DFT results

With r2SCAN meta-GGA, we obtain for stannite-type Cu2CdSnTe4 (-1.5% uniaxial strain along [100]) a lattice constant c of 12.45 Å, a density of 5.980 g/cm³, a mean distance to the nearest neighbour of 2.641 Å, a shortest distance from Te to its first shell of neighbours of 2.582 Å, a longest distance from Te to its first shell of neighbours of 2.837 Å and a mean transverse strain of 0.572 %. In the lab, unstrained Cu2CdSnTe4 (I-42m) shows a = 6.198, c = 12.256 Å (powder). In the lab, unstrained Cu2CdSnTe4 (stannite, I-42m) shows a density of 6.127 g/cm³ (300 K, X-ray).